Simulation summary

- wurtzite SiC, +1% uniaxial strain along [11-20]: DFT-PBEsol (remark: without LO-TO splitting) ω_max(Γ) 826 cm^-1; vs measured: unstrained SiC (3-layer polytype, F-43m): highest zone-centre phonon = 795 cm⁻¹ (Raman)
- rhombohedral CsRb2Au3Bi2 (R-3m, #166): DFT-PBEsol Debye temperature from elastic constants 108.6 K
- monoclinic MgV2S6 (C2/m, #12), -3% biaxial strain in the (001) plane: DFT (r2SCAN) (remark: without LO-TO splitting) ω_max(Γ) 555 cm^-1
- Sr2NiCuP2 (P-6m2): GAM theoretical band gap E_g 0.0 eV
- Ba2I3Br (P-4m2): r2SCAN+D3(BJ) (remark: doubtful) CBM effective mass 0.66 m_0
- rhombohedral In2Al5P3As4 (R3m, #160), -4.5% uniaxial strain along [0001]: DFT (r2SCAN) cell volume per atom 23 Å³/atom
- tetragonal CsKLi2Se2 (P4mm, #99): DFT-PBEsol bulk modulus B 20 GPa
- tetragonal WPtAu (P4/nmm, #129): hybrid DFT (HSE06) theoretical band gap E_g 0.0 eV
- IrCu2Al (I4/mmm), on the lattice of NiCu2Al: DFT (LDA) theoretical band gap E_g 0.0 eV
- rhombohedral Ga4Al3NAs6 (R3m, #160): GFN1-xTB (tight binding) cell volume per atom 21 Å³/atom
- hexagonal Hf2BiN (P6_3/mmc, #194): optB88-vdW theoretical band gap E_g 0.0 eV
- orthorhombic W2IrRu (Cmmm, #65): PET-MAD-S 1.6 (machine-learned potential) G_Hill 127.1 GPa, E_Hill 329.9 GPa, Poisson's ratio (Voigt–Reuss–Hill average) 0.298, polycrystalline P-wave velocity 4.890 km s⁻¹, shear sound speed (polycrystalline) 2.624 km s⁻¹, Debye temperature from elastic constants 354.8 K